DFT results

## rhombohedral SrIrGe2 (R-3m), under biaxial strain of +0.75% in the (0001) plane
r2SCAN results
lowest optical phonon at the zone centre (negative if imaginary): 57.29 cm⁻¹

## TiIn (Pmma)
optB88-vdW results
volume: 19.3 Å³/atom

## monoclinic Li3TaO4 (C2/m)
HSE06 results
calculated band gap: 4.21 eV
measured: Li3TaO4 (alloy, Fm-3m): band gap = 4.65 eV

## cubic Nb6AlGa (Pm-3)
r2SCAN results
density: 7.856 g/cm³
mean distance to the nearest neighbour: 2.637 Å
lattice constant a: 5.171 Å
mean distance from the Al site to its 12 nearest neighbours: 2.883 Å

## trigonal Ba2ZnF6 (P-3m1)
PBEsol results
static permittivity: 16.2

## monoclinic YAlO3 (P2_1/m)
r2SCAN results
mean distance from the Y site to its 6 nearest neighbours: 2.275 Å

## rhombohedral GeSb2Se2Te2 (R-3m), under biaxial strain of -2% in the (10-10) plane
LDA results
calculated band gap: 0.00 eV

## monoclinic Ca6STeSe4 (C2/m)
PBEsol results
bulk modulus: 51 GPa

## orthorhombic InAlB2P4 (Pmm2), pressure: 10 GPa
PBEsol results
remark: without LO-TO splitting
top optical phonon: 693 cm-1

## γ-InSe, [1-100], [11-20] shear strain component = +1.12%
evGW@r2SCAN results
calculated band gap: 1.53 eV
measured: unstrained InSe (rhombohedral, R3m): band gap = 1.32 eV (indirect)

## trigonal BaMg5P4 (P-3m1), uniaxial strain ε = +2.25% along [1-100]
MACE-MPA-0 (machine-learned potential) results
energy relative to the unstrained cell: 1.478 meV/atom
uniaxial stress, positive in tension: 0.999 GPa

## orthorhombic Cs2MgI3Br (Immm)
PET-OMAD-S (machine-learned potential) results
transverse speed of sound in a polycrystal: 1.135 km/s
elastic Debye temperature: 109.3 K

## Nb2NiAl3 (R-3m)
PBEsol results
volume: 14.6 Å³/atom

## cubic Fe2AlSi (Fm-3m)
PBEsol+DMFT results
largest lasting moment of a d shell in the paramagnet: 0.190 μB
largest instantaneous moment of a d shell: 1.589 μB
mass enhancement of the quasiparticles: 1.351

## orthorhombic VPd2 (Cmcm), constrained to the VCu2 lattice
MACE-MPA-0 (machine-learned potential) results
lowest optical phonon at the zone centre (negative if imaginary): 148.3 cm⁻¹

## TlSe-type InGaTe2 (I4/mcm), pressure: 1 GPa
HSE06 results
volume: 29.5 Å³/atom

## monoclinic Sr4YSc7O16 (Pm), pressure: 4 GPa
r2SCAN results
volume: 12.4 Å³/atom

## cubic Li3As (Pm-3n)
PBEsol results
lowest optical phonon at the zone centre (negative if imaginary): 127.7 cm⁻¹
birefringence (extraordinary less ordinary index): 0.000

## trigonal La2SSeH2 (P-3m1)
PBEsol results
elastic Debye temperature: 381.9 K

## MoSi2-type Ti2Pd, uniaxial strain ε = -2.25% along [100]
LDA results
density of states within about 0.2 eV of the Fermi level: 0.655 states/eV per atom
mean Fermi velocity: 3.956 10⁵ m/s
energy relative to the unstrained cell: 4.271 meV/atom
uniaxial stress, positive in tension: -3.610 GPa

## rhombohedral Mg3ZnSi2S8 (R-3m)
r2SCAN results
static permittivity: 16.3

## trigonal Fe2Co3Si (P-3m1)
HSEsol results
net moment: 1.83 μB/atom

## cubic Ag3AsSe4 (P-43m)
HISS results
bulk modulus: 46 GPa

## tetragonal Ti2Cu3Ga (P4/mmm)
HSE06 results
remark: without LO-TO splitting
top optical phonon: 232 cm-1

## tetragonal GaBP2 (P-4m2), uniaxial strain ε = +0.5% along [001]
r2SCAN results
remark: without LO-TO splitting
top optical phonon: 682 cm-1

## rhombohedral In4AlPAs4 (R3m), uniaxial strain ε = -3% along [11-20]
LDA results
calculated band gap: 0.00 eV

## orthorhombic IrRu3 (Imm2)
vdW-DF-C09 results
energy of formation: -0.05 eV/atom

## Ga4AsSb3 (I-42m)
PBEsol results
lowest optical phonon at the zone centre (negative if imaginary): 55.63 cm⁻¹

## rhombohedral CaTaN2 (R-3m)
r2SCAN results
volume: 12.0 Å³/atom

## Mg2Pb2SnS5 (R3m), -2.4% uniaxial strain along [0001]
r2SCAN results
energy relative to the unstrained cell: 3.243 meV/atom
uniaxial stress, positive in tension: -1.875 GPa

## cubic MgHfIrIn (F-43m)
PBEsol+D3(BJ)-ATM results
bulk modulus: 158 GPa

## orthorhombic Ti6W3Ni2Pd (Immm)
LDA results
density of states within about 0.4 eV of the Fermi level: 0.694 states/eV per atom